DFT results

According to r²SCAN, orthorhombic TaV₂B₄ in Immm has a shear modulus of 235.8 GPa and a Young's modulus of 560 GPa.
According to PBE, monoclinic Mo₂Al₃Si in C2 has a formation energy of -0.3 eV per atom.
According to r2SCAN+rVV10, monoclinic CrOF₂ in C2/c has a largest atomic moment of 1.76 μB, a magnetisation of 0.53 T, a size of the spin polarisation at Fermi level of 100 % and a lead of parallel spins over the best other order of 1 meV per magnetic atom.
At the r²SCAN level, monoclinic HoMn₃N₃ in Cm shows a formation energy of -0.9 eV per atom.
According to HSE06, orthorhombic AuBr in Cmme has a theoretical least direct gap of 2.68 eV.
According to r2SCAN+U, CrF3 in Pm-3m has a formation energy of -3.0 eV per atom. As measured, CrF3 (R-3c) has a formation enthalpy of -1113.9 kJ/mol (298 K).
According to PBE, orthorhombic ZrTi₂N₃I₃ in Pmm2 has a volume of 25 Å³ per atom.
According to r²SCAN, tetragonal LiAgIn₂Te₄ in I4̄ has a magnetic moment of 0.0 μB per atom.
At the HSE06 level, monoclinic TaAsO₄ in Cc shows a theoretical least direct gap of 4.15 eV.
At the PBE level, tetragonal Ge₂SiO₆ in I4̄2d shows a formation energy of -2.0 eV per atom.
According to r²SCAN, monoclinic Te₂S₇ in C2 has an electronic permittivity by r2SCAN of 6.77.
At the r2SCAN+rVV10 level, monoclinic AgBI₄ in Cc shows a magnetic moment of 0.0 μB per atom.
According to r²SCAN, tetragonal LiMnO2 in I41/amd has a spin polarisation of a current along its best direction of 0.0 %, a largest altermagnetic splitting of 0.00 eV, a mean altermagnetic splitting of 0.000 eV and a lead of the best altermagnetic order over the best other of -0.4 meV per magnetic atom.
According to optB86b-vdW, monoclinic Tm(OH)₃ in Pc has a density of 5.40 g/cm³ and an energy above competing phases of 22 meV/atom. Experimentally, Tm(OH)3 (P63/m) has a density of 6.28 g/cm³.
According to PBE, monoclinic CsBi in P2₁/c has a theoretical band gap of 0.3 eV.
At the r²SCAN level, cubic UCo in I2₁3 shows a shear modulus of 71 GPa and a Young's modulus of 193 GPa.
At the r²SCAN level, triclinic Cr₃V₂O₈ in P1 shows a largest atomic moment of 2.33 μB, a magnetisation of 0.00 T and a lead of parallel spins over the best other order of -37 meV per magnetic atom.
At the r2SCAN+rVV10 level, rhombohedral SnSe in R3m shows a volume of 27 Å³ per atom. When SnSe (Fm-3m) is measured, the volume is 27.27 Å³/atom (diffraction).
According to r²SCAN, tetragonal PbF₄ in I4/mmm has a density of 6.40 g/cm³, an energy above competing phases of -190 meV/atom and a cohesive energy of 3.31 eV/atom. In experiments on it, the density is 6.7 g/cm³ (293 K) and the cohesive energy is 3.02 eV per atom (heats of formation).
At the r2SCAN+D4 level, monoclinic (CNCl)(CCl₄) in P2₁/m shows a magnetic moment of 0.0 μB per atom.
According to an optimally tuned hybrid with spin-orbit coupling, monoclinic Sr(HSO₄)₂·H₂O in C2 has a theoretical band gap of 10.1 eV.
According to r²SCAN, trigonal Sr₈YNi in P3̄m1 has a volume of 49 Å³ per atom.
At the RPBE against the same mixture level, tetragonal SrCd₂Si₂ in I4/mmm (compare: mixture) shows an energy in RPBE above the mixture of its competing phases of 36 meV per atom.
At the HSE06 level, monoclinic FeV₂Se₄ in Cm shows a magnetic moment of 0.0 μB per atom.
According to PBE, 8H-SiC in P6₃mc has a density of 3.17 g/cm³, an energy above competing phases of -204 meV/atom and a cohesive energy of 6.41 eV/atom. Experiment gives SiC (moissanite, P63mc) a density of 3.22 g/cm³ (synthetic). Experiment gives SiC (phase not stated) a cohesive energy of 6.15 eV per atom.
At the r2SCAN+U level, orthorhombic NiReO₄ in Cmmm shows a density of 8.07 g/cm³ and an energy above competing phases of 45 meV/atom.
At the r²SCAN level, monoclinic TlThF₅ in C2/m shows a formation energy of -3.7 eV per atom.
At the r2SCAN+D4 level, orthorhombic NH₄Cl₅ in Imm2 shows a volume of 20 Å³ per atom.
At the r²SCAN level, Y2NiIr6 in R-3m shows a density of 15.13 g/cm³, an energy above competing phases of -6 meV/atom, a cohesive energy of 6.77 eV/atom and a states at Fermi level of 0.86 per eV per atom.
According to r2SCAN+D4, 3R-WSe₂ in R3m has a density of 9.06 g/cm³ and an energy above competing phases of -615 meV/atom. Experiment gives WSe2 (P63/mmc) a density of 9.2 g/cm³.
At the r2SCAN+U level, CoFeF6 in P42nm shows a largest atomic moment of 4.05 μB, a magnetisation of 0.12 T and a lead of parallel spins over the best other order of -92.4 meV per magnetic atom.
At the PBE0 level, cristobalite-type BPO4 in I-4 shows a magnetic moment of 0.0 μB per atom.